Calculated properties

1. ZnMoO4 in P2/c, Pd substituting for Zn, 1 in 4: hybrid DFT (HSE06) computed widest gap near the Fermi level 2.167 eV, computed gap between filled and empty levels 2.167 eV, net spin moment of the cell 2 μB, largest spin moment on one atom 1.378 μB; vs observed: undoped ZnMoO4 (wolframite, P2/c): band gap = 3.22 eV
2. monoclinic Ga4In3P6As in #8: r2SCAN+rVV10 computed widest gap near the Fermi level 1.416 eV, computed gap between filled and empty levels 1.416 eV
3. tetragonal manganese gallate in #82, substitutional Sn impurity at the Ga site (site 2 of 2), 1 in 10: DFT (r2SCAN) (remark: doubtful: the moment doesn't fit the electron count, so bands are partly filled on this k-mesh) computed widest gap near the Fermi level 0.712 eV, computed gap between filled and empty levels 0.000 eV
4. Mg3Cd3Zn2O8 in Amm2, neutral Zn-on-Mg antisite (site 2 of 3), 32-atom cell: hybrid DFT (HSE06) computed widest gap near the Fermi level 1.949 eV, computed gap between filled and empty levels 1.949 eV
5. rhombohedral barium hexafluoroplumbate in #166: hybrid DFT (HSE06) computed widest gap near the Fermi level 5.526 eV, computed gap between filled and empty levels 5.526 eV
6. scheelite-type lutetium orthovanadate, substitutional Sr impurity at the vanadium site, 1 in 8: hybrid DFT (HSE06) computed widest gap near the Fermi level 1.896 eV, computed gap between filled and empty levels 0.344 eV, net spin moment of the cell 3 μB, largest spin moment on one atom 0.548 μB; vs observed: undoped LuVO4 (I41/amd): band gap = 3.8 eV (single crystal)
7. orthorhombic CuBeCsS2 in #67: hybrid DFT (HSE06) computed widest gap near the Fermi level 2.860 eV, computed gap between filled and empty levels 2.860 eV
8. triclinic TaInOBr4 in #1, neutral Br monovacancy (site 1 of 2), 28-atom cell: hybrid DFT (HSE06) computed widest gap near the Fermi level 1.552 eV, computed gap between filled and empty levels 0.000 eV
9. Ga4VO8 in C2/m: DFT (PBEsol) computed widest gap near the Fermi level 1.633 eV, computed gap between filled and empty levels 0.170 eV
10. wurtzite magnesium telluride in #186, substitutional Nb impurity at the Mg site, 1 in 24: DFT (PBEsol) computed widest gap near the Fermi level 1.405 eV, computed gap between filled and empty levels 0.000 eV; vs observed: undoped MgTe (β, wurtzite, P63mc): band gap = 3.49 eV (direct)
11. trigonal MoCs2F6 in #164: hybrid DFT (HSE06) (remark: doubtful: the cell's symmetry or starting geometry may have kept it from a lower structure) computed widest gap near the Fermi level 4.129 eV, computed gap between filled and empty levels 2.246 eV
12. monoclinic Bi2Ge2O7 in #12: HISS+SOC computed widest gap near the Fermi level 3.428 eV, computed gap between filled and empty levels 3.428 eV
13. weberite calcium pyroantimonate, substitutional Ir impurity at the Sb site (site 1 of 2), 1 in 8: hybrid DFT (HSE06) computed widest gap near the Fermi level 2.289 eV, computed gap between filled and empty levels 2.289 eV, net spin moment of the cell 2 μB; vs observed: Ca2Sb2O7 (Imma): optical gap = 4.5 eV (from a Tauc plot, at an unstated temperature, by diffuse reflectance, on a powder)
14. orthorhombic CdSiPAs in #24: hybrid DFT (HSE06) computed widest gap near the Fermi level 1.863 eV, computed gap between filled and empty levels 1.863 eV
15. monoclinic Zn2MgO3 in #11, substitutional Cd impurity at the Zn site (site 2 of 2), 1 in 8: GW (G0W0@HSE06) computed widest gap near the Fermi level 3.941 eV, computed gap between filled and empty levels 3.941 eV; vs observed: Zn2MgO3 (alloy, P63mc): band gap = 3.99 eV (film, optical transmission)
16. rhombohedral Zn4Mg3S5Se2 in #160, neutral interstitial Cu, 42-atom cell: SOGGA11 computed widest gap near the Fermi level 1.894 eV, computed gap between filled and empty levels 0.000 eV
17. double perovskite MoMgBa2O6: DFT (r2SCAN) computed widest gap near the Fermi level 2.481 eV, computed gap between filled and empty levels 2.481 eV; vs observed: band gap = 2.7 eV (powder, diffuse reflectance)
18. Pb8S5SeTe2 in P2/m, neutral Se-on-Pb antisite (next to 4 S and 2 Te), 32-atom cell: r2SCAN+rVV10 computed widest gap near the Fermi level 0.600 eV, computed gap between filled and empty levels 0.600 eV
19. BaAgF5 in P-1, O substituting for F (site 2 of 5), 1 in 20: hybrid DFT (HSE06) (remark: doubtful: the result may have an error that comes from the set-up or the analysis) computed widest gap near the Fermi level 2.970 eV
20. trigonal CaSr2O3 in #164, substitutional Ba impurity at the Sr site, 1 in 8: DFT (LDA) computed widest gap near the Fermi level 2.936 eV, computed gap between filled and empty levels 2.936 eV
21. tetragonal Zn2MgSSe2 in #119, substitutional P impurity at the Se site, 1 in 10: DFT (PBEsol) computed widest gap near the Fermi level 1.396 eV, computed gap between filled and empty levels 0.197 eV
22. rhombohedral PtN2O2 in #166, substitutional Ag impurity at the Pt site, 1 in 7: DFT (r2SCAN) computed widest gap near the Fermi level 0.816 eV, computed gap between filled and empty levels 0.000 eV
23. Mg2Pb4S5Se in Pmm2, neutral Pb-on-Mg antisite (next to 4 S and 2 Se), 24-atom cell: LC-ωPBE computed widest gap near the Fermi level 4.759 eV, computed gap between filled and empty levels 4.759 eV
24. tetragonal strontium orthostannate in #138: optB86b-vdW computed widest gap near the Fermi level 2.976 eV, computed gap between filled and empty levels 2.976 eV; vs observed: Sr2SnO4 (Cmce): optical gap = 4.6 eV (roughly, at an unstated temperature, by optical absorption)